Task: estimate the DFT-PBEsol result for a neutral Cu-site vacancy in Cu₃N (Pm3̄m) (in the nitrogen-rich limit, using a cell of 32 atoms).
Answer: formation enthalpy 0.77 eV

Q: What does PBE+D3(BJ) give for Sb₂SeSI₂ (Pmn2₁)?
A: The hole eff. mass (directional harmonic avg.) is 0.754 m0.

Q: What does DFT-HSE06 give for a Te atom occupying a Se lattice site in ordered PbS₀.₇₅Se₀.₂₅ (R3̄m) (1 of 4 replaced)?
A: The theoretical width of the largest electronic gap close to EF is 0.694 eV and the theoretical HOMO-LUMO energy gap ΔEHL is 0.694 eV.

Q: What does DFT-r2SCAN give for Ag substituting for Sn in SnGeO4 (P-421m) (1 in 4) (remark: doubtful)?
A: The substitution energy is 6.71 eV.

Task: estimate the DFT (LDA) result for the (112̄0) surface plane of CrMoCN (P3m1) (film 5.6 angstroms in thickness) (remark: doubtful).
Answer: theoretical bandgap energy 0.00 eV

Q: What does HSE06@PBE give for PbZrS₃ (Pnma)?
A: The theoretical min. direct gap is 1.872 eV.

Task: estimate the rev-vdW-DF2 result for a sheet of BiSb₅Te₉ (Cm) (thickness 1 layer).
Answer: hole eff. mass (directional harmonic avg.) 0.508 m0

Task: estimate the DFT-PBEsol result for Sc₂Ni₂Sn (P4/mbm).
Answer: ΔHf -0.65 eV per atom

Q: What does DFT-PBEsol give for a Sb atom occupying a Ge lattice site in ordered Ge₀.₂Si₀.₈C (I4̄) (1 of 4 replaced)?
A: The theoretical width of the largest electronic gap close to EF is 1.326 eV and the theoretical HOMO-LUMO energy gap ΔEHL is 0.000 eV.

Measurements on undoped Cu2O (Pn-3m) find a band gap of 2.1 eV (direct).
Q: What does DFT-HSE06 give for a Mn atom occupying a Cu lattice site in Cu₂O (Pn3̄m) (1 of 16 replaced)?
A: The theoretical width of the largest electronic gap close to EF is 1.035 eV, the theoretical HOMO-LUMO energy gap ΔEHL is 0.497 eV, the net spin magnetization integrated over the cell is 4.003 Bohr magnetons and the highest spin magnetic moment among all atomic sites is 4.051 Bohr magnetons.

Q: What does DFT-PBE give for a Cd atom occupying a Ga lattice site in wurtzite GaN (P6₃mc) (1 of 18 replaced) (remark: doubtful: it includes the strain energy of another functional's geometry)?
A: The substitution energy is 3.73 eV.

Task: estimate the RPBE result for a neutral Sn-site vacancy (site 2 of 3) in ordered Sn₀.₂₅Si₀.₂₅Ge₀.₅ (P1) (supercell size: 24 atoms, reference: pure elements) (remark: doubtful: it includes the strain energy of another functional's geometry).
Answer: formation enthalpy 1.59 eV

Q: What does PBE0@PBE give for the (111) surface of Cs2SnI6 (Fm-3m) (7.0 Å film)?
A: The electron affinity χ is 4.66 eV.

Task: estimate the rev-vdW-DF2 result for the (001) surface plane of osbornite (TiN) (film 10.6 angstroms in thickness) (remark: doubtful: it includes the strain energy of another functional's geometry).
Answer: E_surf 1.69 J/m^2

Task: estimate the DFT-PBEsol result for the (112̄0) surface plane of Cd₅S₃SeTe (R3m) (film 8.5 angstroms in thickness).
Answer: E_surf 0.31 J/m^2

Task: estimate the DFT-PBEsol result for the (0001) surface plane of alpha-quartz GeO₂ (film 9.5 angstroms in thickness).
Answer: electron affinity χ 4.90 eV

Task: estimate the DFT-r2SCAN result for SnGe₂ (P3m1) (remark: doubtful).
Answer: N(E) within ~0.4 eV of EF 0.058 states/eV per atom

Task: estimate the DFT-HSE06 result for a sheet of VTaAs₂Br₂.
Answer: total magnetic moment per atom 0.33 μ_B/atom

Q: What does r2SCAN+rVV10 give for CoIr (P4/mmm)?
A: The total magnetic moment per atom is 0.76 μ_B/atom.

Task: estimate the DFT-PBEsol result for the (112̄0) surface plane of ordered Si₀.₅Ge₀.₂₅Sn₀.₂₅ (R3m) (H-passivated thin film, t = 8.1 Å).
Answer: electron affinity χ 3.53 eV

Task: estimate the SCAN result for a Ga atom occupying an Al lattice site (site 2 of 2) in ordered AlAs₀.₅Sb₀.₅ (P2) (1 of 12 replaced) (remark: doubtful: it includes the strain energy of another functional's geometry).
Answer: substitution energy 0.30 eV

Q: What does DFT-PBEsol give for a neutral Se-on-Te antisite (site 3 of 3) in Cd6SSe2Te3 (P3m1) (36-atom cell)?
A: The mean outward relaxation of the nearest neighbours around the defect is -0.131 Å and the largest displacement of a host atom is 0.137 Å.

Q: What does PET-OMAD-S (machine-learned potential) give for a neutral Ta-site vacancy (site 2 of 2) in Hf₂Ta₃C₅ (C2/m) (supercell size: 30 atoms, reference: pure elements)?
A: The formation enthalpy is 4.99 eV.

Q: What does RPBE give for a Cl atom occupying a S lattice site (next to 1 Hf and 2 Sn) in HfSn₃S₈ (R3̄m) (6.25% Cl substitution)?
A: The theoretical width of the largest electronic gap close to EF is 0.834 eV and the theoretical HOMO-LUMO energy gap ΔEHL is 0.000 eV.

Measurements on Li3PO4 (Pnma) find an optical gap of 8.37 eV (single crystal, 78 K, optical absorption edge at K = 100 cm-1).
Task: estimate the HSE06@PBE result for β-Li₃PO₄.
Answer: theoretical bandgap energy 7.69 eV

Task: estimate the r2SCAN+SOC result for a neutral Ti vacancy in TiMo2Si6 (C222) (36-atom cell, from the pure elements) (remark: doubtful: it includes the strain energy of another functional's geometry).
Answer: formation enthalpy 3.30 eV

Task: estimate the DFT-HSE06 result for a (10-10) film of AlAs (thickness of about 14 Å, with substitution of the outermost As by Sb).
Answer: electron affinity χ 3.61 eV

In the lab, bulk RhGe (B31 (MnP type), Pnma) shows a band gap of 0 eV (a metal, no gap).
Q: What does DFT-PBE give for the (001) surface plane of orthorhombic RhGe (film 16.1 angstroms in thickness)?
A: The theoretical bandgap energy is 0.00 eV.

Task: estimate the PET-MAD-S 1.6 (machine-learned potential) result for the (101̄0) surface plane of WSiC₂ (P6₃mc) (film 8.1 angstroms in thickness).
Answer: E_surf 1.94 J/m^2

Q: What does DFT-PBEsol give for a Cl atom occupying a Te lattice site in wurtzite ZnTe (1 of 18 replaced) (remark: doubtful)?
A: The substitution energy is 0.69 eV.

Task: estimate the DFT-PBE result for the (010) surface plane of Hf₂TaNbC₄ (C2/m) (film 8.1 angstroms in thickness).
Answer: N(E) within ~0.2 eV of EF 0.281 states/eV per atom

Q: What does DFT-PBEsol give for a Cu atom occupying a Ni lattice site in C1b NiMnSb (25% Cu substitution)?
A: The N(E) within ~0.4 eV of EF is 0.307 states/eV per atom, the net spin magnetization integrated over the cell is 16.97 Bohr magnetons and the highest spin magnetic moment among all atomic sites is 3.685 Bohr magnetons.